Calculated properties

Crystal & Symmetry & System & Theory & Remark & Result & experimental value \\
\hline
delafossite silver indium oxide & - & +0.5% biaxial strain parallel to (0001) & DFT (PBEsol) & - & unit-cell edge length a 3.295 Å; cell length c 18.77 Å; density 7.189 g/cc; mean distance to the closest neighbouring atom 2.092 Å; minimum first-shell coordination distance d_min of O 2.062 Å; maximum first-shell bond length around oxygen 2.181 Å & unstrained AgInO2 (3-layer polytype, R-3m): a = 3.276, c = 18.875 Å (powder X-ray diffraction) \\
VAg3 & Pm-3m & uniaxial strain ∥ [111]: -0.5% & MACE-MPA-0 (machine-learned potential) & - & strain-induced change in total energy 0.135 meV atom⁻¹; uniaxial tensile stress (negative in compression) -0.489 GPa & - \\
TeMoO6 & P4/mmm & P = 2.5 GPa & DFT (PBEsol) & - & density of electronic states g(E) within roughly 0.2 eV on either side of the Fermi level 0.090 states/eV per atom & - \\
AuCu3Sn4 & Pmma & -1% biaxial strain parallel to (001) & PET-MAD-S 1.6 (machine-learned potential) & - & average volume per atom 19.7 A^3/atom & - \\
niobium(III) nitride & Fm-3m & - & LAK & doubtful & density of electronic states g(E) within roughly 0.2 eV on either side of the Fermi level 0.451 states/eV per atom & - \\
body-centered cubic elemental tantalum & - & - & DFT (PBE) & - & compression modulus 197 GPa & bulk modulus = 200 GPa (300 K) \\
YFe2 & P6_3/mmc & - & SevenNet-l3i5 (machine-learned potential) & - & lowest Γ-point phonon frequency excluding acoustic modes (imaginary reported as negative) 77.65 cm⁻¹ & - \\
Pb2Se2VO8Cl & P2_1 & - & DFT (r2SCAN) & - & average volume per atom 15.8 A^3/atom & volume = 15.75 Å³/atom (293 K, diffraction) \\